According to PET-MAD-S 1.6 (machine-learned potential), the In-W compound InW3 [Fm-3m, #225] has an average volume per atom of 16.9 Å3/atom.

According to RPBE, zinc telluride (biaxial ε∥ = +0.5%, (111) plane) has an average volume per atom of 31.0 Å3/atom. In experiments on unstrained ZnTe (F-43m), the volume is 28.08 Å³/atom (diffraction).

At the r²SCAN level, NbC2 [P6/mmm] shows a resistivity–mean free path product in the basal plane of 4.630 10⁻¹⁶ Ω m² and a product of resistivity and electron mean free path along the c direction of 4.174 10⁻¹⁶ Ω m².

At the r2SCAN+D3(BJ) level, LiBGeO4 [I-4, #82] shows a computed direct gap Eg,dir of 5.670 eV.

According to LDA, L12 Ag3Mg [Pm-3m] has a density of states within about 0.2 eV of the Fermi energy of 0.277 states/eV per atom and a mean Fermi velocity ⟨vF⟩ of 11.97 10⁵ m/s.

At the PBEsol level, the Ta-Nb compound TaNb2 [I4/mmm, #139] shows a bulk modulus B0 of 191 GPa.

At the HSE06 level, brucite MgH2O2 [P-3m1] shows a computed energy band gap of 6.41 eV.

At the PBEsol level, tungsten vanadium carbide (WVC2) [P-6m2, #187] shows a frequency of the lowest Γ-point optical mode (negative values denote imaginary frequencies) of 203.4 1/cm, a 300 K lattice-scattering resistivity in the basal plane of 33.89 uOhm cm, a phonon-induced electrical resistivity in the c direction at 300 K of 67.92 uOhm cm, an electron-phonon coupling constant λ of 0.708 and an electron mean free path (EMFP) at 300 K of 2.865 nm.

According to GW (G₀W₀@PBE), B3As2Bi [P3m1, #156] has a computed energy band gap of 0.73 eV.

At the PBEsol level, β-zirconium shows a density of states within about 0.4 eV of the Fermi energy of 1.745 states/eV per atom, a second-order elastic constant C11 of 88.34 GPa, a second-order elastic constant C12 of 95.31 GPa, a second-order elastic constant C44 of 31.20 GPa and a Γ-point frequency of the computational cell's topmost phonon branch of 179.0 1/cm.

According to LDA, zinc-blende aluminum phosphide (biaxial ε∥ = -0.8%, (110) plane) (remark: without LO-TO splitting) has a top zone-centre optical mode of 452 1/cm. In experiments on unstrained AlP (F-43m), the zone-centre TO phonon is 13.2 THz.

At the GW (G₀W₀@PBE) level, ZnH2O2 [P-3m1, #164] shows a computed direct gap Eg,dir of 5.092 eV.